Calculated properties

We ran DFT (r2SCAN) on Cs₄Pb₉ [No. 14] and found that its mean Bader basin volume V_Bader of Cs is 46.2 Å^3 and its mean Bader basin volume V_Bader of Pb is 45.9 Å^3.
We ran DFT (r2SCAN) on Cu8Ag [Immm] and found that its Re(ε) at 633 nm is -11 and its absorptive part ε_2 of the complex permittivity for 633 nm light is 7.8.
When Hf₆Co₅Ir [No. 71] is calculated with DFT (r2SCAN), the magnetic moment per atom is 0.48 Bohr magnetons per atom.
When Y₃Pd₃Al₈ [No. 71] is calculated with DFT (r2SCAN), the imaginary part of the interband dielectric function at 3 eV is 17 and the imaginary part of the interband dielectric function at 5 eV is 7.3.
We ran DFT (r2SCAN) on Fe₄CoGa₂ [No. 166] and found that its saturation magnetization is 1.57 T and its spin polarization ratio at the Fermi level is -43 %.
We ran r2SCAN+rVV10 on RbCeCuCl₆ [No. 2] and found that its mean atomic volume is 30.9 Å^3/atom.
We ran DFT (r2SCAN) on La₂RhCuAu [No. 11] and found that its imaginary part of the interband dielectric function at 3 eV is 14 and its imaginary part of the interband dielectric function at 5 eV is 7.6.
When C₂H₁₀GaN [No. 15] is calculated with r2SCAN+rVV10, the mean atomic volume is 9.0 Å^3/atom. When it is measured, the volume is 9.79 Å³/atom (150 K, diffraction).
When Zr₃CN₂ [No. 164] is calculated with hybrid DFT (HSE06), the calculated bandgap is 0.00 eV.
We ran DFT (r2SCAN) on Rh₄Cu₁₅Au [No. 123] and found that its mean Bader basin volume V_Bader of Rh is 15.6 Å^3, its mean Bader basin volume V_Bader of Cu is 11.1 Å^3 and its mean Bader basin volume V_Bader of Au is 17.8 Å^3.
We ran DFT (r2SCAN) on Zr₃PN [No. 63] and found that its Re(ε) at 633 nm is -1.6 and its absorptive part ε_2 of the complex permittivity for 633 nm light is 20.
When La₂Ag [No. 140] is calculated with DFT (r2SCAN), the unscreened Drude ħω_p is 3.35 eV, the smallest principal Drude plasma energy ħω_p is 3.08 eV, the lowest volume plasmon energy E_p is 9.65 eV, the −ε′/ε″ (633 nm) is 0.82, the solar absorptance of an opaque sample is 29 % and the visible light transmittance of a 10 nm film is 26 %.
We ran r2SCAN+rVV10 shifted to the HSE06 gap on CaAgPaS₄ [No. 74] and found that its long-wavelength refractive index is 2.43, its high-frequency dielectric constant ε_∞ is 5.91, its refractive index at a wavelength of 589 nm is 2.63, its Δn(λ → ∞) is 0.162, its birefringence value (Δn) at λ = 589 nm is 0.187 and its Abbe value is 7.4.
We ran DFT (r2SCAN) on Cu₇Ag [No. 69] and found that its enthalpy of formation is 0.06 eV per atom.
We ran DFT (r2SCAN) on CuTa2O6 [Immm] and found that its ratio of bulk to shear moduli (K/G) is 1.80, its longitudinal sound velocity v_L is 6.60 km/s, its shear sound velocity is 3.73 km/s, its average sound speed v_avg is 4.15 km/s, its θ_D is 542 K and its κ_L,min is 1.5 W m-1 K-1.
We ran r2SCAN+rVV10 on Ba₂Cu₃AgSb₄ [No. 115] and found that its maximum ρλ over the transport axes is 57.9 ×10⁻¹⁶ Ω m².
When MgNb₃O₈ [No. 8] is calculated with DFT (r2SCAN), the C11 is 147 GPa, the C12 is 139 GPa, the C13 is 82.1 GPa, the C22 is 343 GPa, the C23 is 87.9 GPa and the C33 is 282 GPa.
We ran hybrid DFT (HSE06) on Tl3CrU2S6 [C2/m] and found that its calculated bandgap is 0.37 eV.
When Sc6Pd5Bi [Immm] is calculated with DFT (r2SCAN), the occupation n_6p per Bi atom is 3.9 and the mean energy of the filled bismuth 6p states measured from the Fermi level is -3.59 eV.
We ran r2SCAN+rVV10 on RbCeTe2 [R-3m] and found that its C11 is 53.4 GPa, its C12 is 15.4 GPa, its C13 is 19.4 GPa, its C33 is 43.5 GPa, its C44 is 19.9 GPa and its C14 is 8.9 GPa.
We ran DFT (r2SCAN) on KBaGaF6 [P312] and found that its mean Bader basin volume V_Bader of K is 18.6 Å^3, its mean Bader basin volume V_Bader of Ba is 27.3 Å^3, its mean Bader basin volume V_Bader of Ga is 6.5 Å^3 and its mean Bader basin volume V_Bader of F is 16.7 Å^3.
When BaMnIrP₂ [No. 119] is calculated with DFT (r2SCAN), the maximum ρλ over the transport axes is 79.9 ×10⁻¹⁶ Ω m².
We ran DFT (r2SCAN) on ScSi3 [Cmcm] and found that its C11 is 180 GPa, its C12 is 53.4 GPa, its C13 is 69.3 GPa, its C22 is 149 GPa, its C23 is 48.2 GPa and its C33 is 215 GPa.
We ran DFT (r2SCAN) on ZrSiAs [P4/nmm] and found that its intraband plasma frequency is 5.01 eV, its root-mean-square Fermi velocity is 7.74 ×10⁵ m/s, its ρλ is 15.8 ×10⁻¹⁶ Ω m², its minimum plasma energy ħω_p is 2.36 eV, its largest principal value of ω_p is 5.90 eV and its ρ × λ (best axis) is 11.5 ×10⁻¹⁶ Ω m².